DFT results

compound  symmetry  observed  method  remark  result
Cu2ZnO3  Pmmn  -  HSE06  -  calculated least direct gap 3.67 eV
SrCCl  C2/m  -  HSE06  -  calculated least direct gap 5.38 eV; calculated band gap with spin-orbit coupling 5.09 eV
Sr₂ErPaBi₄  P2/m  -  r²SCAN+rVV10  4f levels left out  calculated least direct gap 0.46 eV
NiCr(PO4)2  P1  -  HSE06  -  calculated least direct gap 0.97 eV
C10H8MnN6O4S2  P-1  -  HSE06  -  calculated least direct gap 2.09 eV
NaCuHg₂F₈  Cmmm  -  HSE06  -  calculated least direct gap 2.60 eV; calculated band gap with spin-orbit coupling 2.51 eV
Bi6GaNb3O18  P1  -  HSE06  -  calculated least direct gap 3.82 eV; calculated band gap with spin-orbit coupling 3.61 eV; calculated least direct gap with spin-orbit coupling 3.78 eV
Mg₃Ti₂VN₆  P1̄  -  HSE06  -  calculated least direct gap 1.46 eV
C₉H₈O₄  P1̄  -  HSE06  -  calculated least direct gap 4.68 eV; calculated band gap with spin-orbit coupling 4.68 eV
Na₂LaSbS₄  Imma  -  HSE06  -  calculated least direct gap 2.65 eV; calculated band gap with spin-orbit coupling 2.05 eV; calculated least direct gap with spin-orbit coupling 2.60 eV
LiCoPaO₄  Imma  -  r²SCAN+U  -  calculated least direct gap 3.06 eV; calculated band gap with spin-orbit coupling 2.90 eV
Tutton salt Rb₂Mg(SeO₄)₂·6H₂O  -  -  HSE06  -  calculated least direct gap 6.23 eV; calculated band gap with spin-orbit coupling 6.23 eV
RbPrSe4  P4/nbm  -  r²SCAN+rVV10  4f levels left out  calculated least direct gap 1.63 eV
K₂YUS₄  P2/m  -  HSE06  -  calculated least direct gap 0.68 eV
SrNp(PO₄)₂  Cmce  -  r²SCAN+U  -  calculated least direct gap 2.25 eV; calculated band gap with spin-orbit coupling 2.11 eV
ordered Rb₂Te₀.₈Se₀.₂  I4/m  -  r²SCAN+rVV10  -  calculated least direct gap 2.22 eV; calculated band gap with spin-orbit coupling 2.03 eV
C₈H₈Cl₂N₄Pd  P1̄  -  HSE06  -  calculated least direct gap 3.67 eV; calculated band gap with spin-orbit coupling 3.61 eV
Li₂Sc₂PaSe₆  C2/m  -  HSE06  -  calculated least direct gap 1.66 eV
Tm(NO₃)₃  P2₁/c  -  HSE06  4f levels left out  calculated least direct gap 5.35 eV
La₂CuAlSe₅  Cmc2₁  -  HSE06  -  calculated least direct gap 1.71 eV; calculated band gap with spin-orbit coupling 1.51 eV
CeBN2  P-1  -  HSE06  -  calculated least direct gap 2.14 eV
sternbergite (AgFe₂S₃)  -  -  HSE06  -  calculated least direct gap 2.21 eV
C₁₄H₁₄Br₂O₂Se  P1̄  -  HSE06  -  calculated least direct gap 2.96 eV; calculated band gap with spin-orbit coupling 2.94 eV
Cs₅AuBi₂  R3̄m  -  HSE06  -  calculated least direct gap 1.57 eV; calculated band gap with spin-orbit coupling 0.84 eV; calculated least direct gap with spin-orbit coupling 1.18 eV
C₁₄H₁₃NO₆  P1̄  -  HSE06  -  calculated least direct gap 2.48 eV; calculated band gap with spin-orbit coupling 2.45 eV
Rb₃Tm₂SbTe₆  C2/m  -  HSE06  4f levels left out  calculated least direct gap 2.62 eV
NiRhIO₆  P3̄1c  -  HSE06  -  calculated least direct gap 3.02 eV; calculated band gap with spin-orbit coupling 2.62 eV
SrHgBe₂F₈  C2/m  -  HSE06  -  calculated least direct gap 5.87 eV; calculated band gap with spin-orbit coupling 5.48 eV; calculated least direct gap with spin-orbit coupling 5.72 eV
Sr3AlSb3  Pnma  Sr3AlSb3 (Cmce): band gap 0.7 eV  HSE06  -  calculated least direct gap 0.75 eV; calculated band gap with spin-orbit coupling 0.58 eV; calculated least direct gap with spin-orbit coupling 0.58 eV
scheelite-type NaBiW₂O₈  I4̄  NaBiW2O8 (alloy, I41/a): band gap 3.5 eV (300 K, optical transmission), band gap 3.6 eV (10 K, optical transmission)  HSE06  -  calculated least direct gap 4.74 eV; calculated band gap with spin-orbit coupling 3.64 eV; calculated least direct gap with spin-orbit coupling 4.02 eV
La₂H₂I₃Cl  P3m1  -  HSE06  -  calculated least direct gap 4.19 eV; calculated band gap with spin-orbit coupling 3.97 eV; calculated least direct gap with spin-orbit coupling 3.99 eV
Rb₂CeUTe₄  P2/m  -  HSE06  -  calculated least direct gap 1.05 eV